Computed values

When orthorhombic Pb3SSe2 [Immm] (+2.4% biaxial strain in the (001) plane) is calculated with GGA-PBE, the calculated minimum direct band gap is 0.512 eV.

When chalcopyrite CuGaSe2 [I-42d] (+1.5% biaxial strain in the (001) plane) is calculated with GGA-PBE, the calculated minimum direct band gap is 0.196 eV. In experiments on unstrained CuGaSe2 (I-42d), the band gap is 1.6 eV.

We ran r²SCANh on Pb2HfTiO6 [P4mm] (-0.75% biaxial strain in the (100) plane) and found that its calculated minimum direct band gap is 3.970 eV.

When tetragonal SrZrO3 is calculated with mBJ, the calculated minimum direct band gap is 4.616 eV.

We ran PBEsol+D3(BJ) on vacancy-ordered double perovskite Cs2SnCl6 [Fm-3m] (+1.5% biaxial strain in the (001) plane) and found that its calculated minimum direct band gap is 2.568 eV. Measurements on unstrained Cs2SnCl6 (Fm-3m) find an optical gap of 4.39 eV (powder, UV-vis absorption edge).

When SiCO4 [P21] is calculated with HSE06@PBE, the calculated minimum direct band gap is 8.473 eV.

We ran GGA-PBE on hexagonal LiAlO2 [P63/mmc] and found that its calculated minimum direct band gap is 3.926 eV.

When Pb3ZnSSe3 [R3m] is calculated with GGA-PBE, the calculated minimum direct band gap is 1.479 eV.

We ran B3LYP on monoclinic GeSi3O8 [C2] (-3% uniaxial strain along [001]) and found that its calculated minimum direct band gap is 6.943 eV.

When trigonal GaNO4 [P3221] (on the lattice of AlNO4) is calculated with HSE06@PBE, the calculated minimum direct band gap is 5.963 eV.

When zinc-blende InP [F-43m] is calculated with GW (G0W0 from LDA), the calculated minimum direct band gap is 0.992 eV. In experiments on InP (F-43m), the band gap is 1.35 eV (sphalerite, at Γ).

We ran SCAN on rhombohedral Al4C3 (+3% biaxial strain in the (0001) plane) and found that its calculated minimum direct band gap is 2.216 eV.